Calculated properties

At the HSE03 level, HfPdCuIn in F-43m, No. 216 ((110) biaxial strain, ε = +4.5%) shows a mean atomic volume of 17.9 Å3/atom.
At the PET-OMat-S (machine-learned potential) level, HfAlSi in P3212 shows a mean atomic volume of 17.5 Å3/atom.
According to HSE06, SiGeSb in P-3m1, No. 164 has a mean atomic volume of 30.9 Å3/atom.
At the HSE06 level, In3P2As in C222, No. 21 shows a mean atomic volume of 26.6 Å3/atom.
According to PBEsol, ordered Sn0.5Ge0.25Si0.25 in Pmm2, No. 25 ((001) biaxial strain, ε = -0.75%) has a mean atomic volume of 27.4 Å3/atom.
At the r²SCAN level, Y2IrNi3 in R-3m, No. 166 shows a mean atomic volume of 15.8 Å3/atom.
At the PET-MAD-S 1.6 (machine-learned potential) level, SnSi5 in P3m1 shows a mean atomic volume of 22.4 Å3/atom.
At the vdW-DF-cx level, Rb2HfCl2I4 in C2/m shows a mean atomic volume of 37.0 Å3/atom.
At the HSE06+D3(BJ) level, TiMoS3Se in P3m1, No. 156 (+0.75% uniaxial deformation along [11-20]) shows a mean atomic volume of 17.9 Å3/atom.
At the r²SCAN level, Ba2STe in P4/mmm shows a mean atomic volume of 38.9 Å3/atom.
According to r²SCAN, potassium chloride (KCl) in Cmcm, No. 63 has a mean atomic volume of 38.6 Å3/atom. Experiment gives KCl (Fm-3m) a volume of 31.08 Å³/atom (298 K, diffraction).
According to r2SCAN+SOC, Au2CuAgIn8 in I4/mmm, No. 139 has a mean atomic volume of 22.8 Å3/atom.
At the PET-OMAD-S (machine-learned potential) level, Na3LaO3 in Pm-3m, No. 221 shows a mean atomic volume of 16.6 Å3/atom.
According to PET-OMat-S (machine-learned potential), TlCu2InCl6 in R-3, No. 148 has a mean atomic volume of 28.7 Å3/atom.
According to r²SCAN, Pt3ZnO6 in Cmmm has a mean atomic volume of 11.2 Å3/atom.
At the r²SCAN level, Hg4Zn2S3Se3 in P3m1 shows a mean atomic volume of 25.4 Å3/atom.